Calculated properties

r2SCAN+rVV10 run on Na3Tl3PbCl8 (R-3m) finished: electron mass (in the ab plane) = 0.56 m_e, electron mass (along c) = 0.68 m_e
r2SCAN+U run on SrLaMnTaO6 (Pc) finished: largest spin moment within a sphere = 4.22 μB, best other order less best altermagnet = -2.0 meV per magnetic atom
r2SCAN meta-GGA run on Ag₆PdF₁₂ (#148) finished: log moment slope with log volume = -0.39, hydrostatic bulk modulus = 65.6 GPa
r2SCAN meta-GGA run on Fe2Rh4InGa (P4/mmm) (remark: metallic, and in good metals electrons carry most of the heat) finished: bulk over shear modulus = 2.34, longitudinal sound speed = 5.54 km/s, transverse sound speed = 2.89 km/s, mean sound speed = 3.23 km/s, Debye temperature = 398 K, minimum lattice thermal conductivity = 1.1 W/(m K)
r2SCAN meta-GGA run on Ba₄ZrN₄ (#2) finished: electron mass (at 27° from [10−1]) = 0.50 m_e, electron mass (at 18° from b) = 0.69 m_e, electron mass (at 11° from [1−11]) = 3.7 m_e
r2SCAN meta-GGA run on MgP2O6 (C2/c) finished: gap slope with pressure = 49.7 meV/GPa, computed gap slope with log volume = -3.22 eV, computed least direct gap slope with log volume = -3.96 eV, hydrostatic bulk modulus = 64.9 GPa
r2SCAN meta-GGA run on ordered LaIr₂As₁.₅P₀.₅ (#115) finished: volume = 18.3 Å³/atom
r2SCAN+rVV10 run on BaI₃ (#2) finished: mean Bader basin volume (Ba) = 29.2 Å³, mean Bader basin volume (I) = 50.3 Å³
r2SCAN+U run on KCr(SO4)2 (P-3) finished: effective density of valence states at 300 K = 9.9e+20 per cm³, distance to the next valence band of its spin = 0.16 eV, distance to the valence top of the other spin = 0.71 eV
r2SCAN meta-GGA run on Sc₂RuPt (#123) finished: resistivity times mean free path along worst axis = 23.1 ×10⁻¹⁶ Ω m²
r2SCAN meta-GGA run on Y₂Sc₂Ge₂O (#139) finished: electrons per atom (filled shells, Y 4d) = 2.0, band centre from the Fermi level (filled shells, Y 4d) = -2.32 eV, electrons per atom (filled shells, Sc 3d) = 1.7, band centre from the Fermi level (filled shells, Sc 3d) = -3.02 eV, electrons per atom (filled shells, Ge 4s) = 1.4, band centre from the Fermi level (filled shells, Ge 4s) = -8.79 eV
r2SCAN meta-GGA run on Zn₂Ga (#139) finished: nearest neighbours (Zn–Zn) = 2.45 Å, nearest neighbours (Zn–Ga) = 2.47 Å
r2SCAN meta-GGA run on PtSiS (#198) finished: cohesive energy with spin-orbit coupling = 5.02 eV/atom
r2SCAN+rVV10 run on α-platinum(IV) iodide finished: computed band gap = 0.84 eV
r2SCAN+U+rVV10 run on C12H18Dy2N2NiO20 (P-1) (remark: 4f levels left out) finished: computed least direct gap = 3.30 eV
r2SCAN+rVV10 run on Na2TlNbSe4 (Fmm2) finished: distance to the next valence band = 0.01 eV
r2SCAN meta-GGA run on RbPbVO₄ (#11) finished: volume = 19.6 Å³/atom
r2SCAN meta-GGA run on Ca2Ni2Si (Fdd2) finished: plasma frequency = 2.20 eV, rms Fermi velocity = 2.97 ×10⁵ m/s, resistivity times mean free path = 33.4 ×10⁻¹⁶ Ω m², lowest plasma frequency = 1.40 eV, highest plasma frequency = 2.89 eV, resistivity times mean free path along best axis = 21.4 ×10⁻¹⁶ Ω m²
HSE06 hybrid DFT run on Y5Sb4P (I4/mmm) finished: computed band gap = 0.00 eV
r2SCAN+rVV10 run on La6PtBi2 (P-62m) finished: plasma frequency = 1.53 eV, rms Fermi velocity = 2.16 ×10⁵ m/s, resistivity times mean free path = 49.3 ×10⁻¹⁶ Ω m², lowest plasma frequency = 1.32 eV, highest plasma frequency = 1.88 eV, resistivity times mean free path along best axis = 34.7 ×10⁻¹⁶ Ω m²
r2SCAN meta-GGA run on Rh₄PdBe₅ (#123) finished: electrons per atom (filled shells, Rh 4d) = 8.3, band centre from the Fermi level (filled shells, Rh 4d) = -2.53 eV, electrons per atom (filled shells, Pd 4d) = 9.2, band centre from the Fermi level (filled shells, Pd 4d) = -3.44 eV
r2SCAN meta-GGA run on PdCuZnAl (#99) finished: resistivity times mean free path along worst axis = 9.01 ×10⁻¹⁶ Ω m²
r2SCAN meta-GGA run on Co₂TiGe (#225) finished: net magnetic moment = 0.50 μB/atom; vs observed: net moment 0.497 μB/atom (roughly, at 2 K, by SQUID magnetometry, on a polycrystal)
r2SCAN+rVV10 run on C4H8N3O3P (P21) finished: formation energy = -0.58 eV/atom